* demicheleite-(Cl) (BiSCl) (Pnma): HSE06 hybrid DFT calculated least direct gap 2.60 eV [lab value: band gap = 1.9 eV (powder)]
* BaCa6O7 (Immm, orthorhombic): HSE06 hybrid DFT calculated least direct gap 3.81 eV, density 3.90 g/cm³, energy above competing phases 64 meV/atom
* TaSeF3 (Cc): HSE06 hybrid DFT calculated least direct gap 3.01 eV
* Li2Si7O15 (Aem2, orthorhombic): r2SCAN+rVV10 calculated least direct gap 5.87 eV
* TlBa2NbO6 (I4/m): HSE06 hybrid DFT calculated least direct gap 3.76 eV
* Bi2CdTiO6 (R3): HSE06 hybrid DFT calculated least direct gap 4.12 eV, density 8.01 g/cm³, energy above competing phases 37 meV/atom
* KGe3P3 (Pmc21, orthorhombic): HSE06 hybrid DFT calculated least direct gap 2.14 eV
* gamma-germanium selenide: HSE06 hybrid DFT calculated least direct gap 0.46 eV [lab value: GeSe (orthorhombic layered, Pnma): smallest direct gap = 1.21 eV (300 K, photoreflectance)]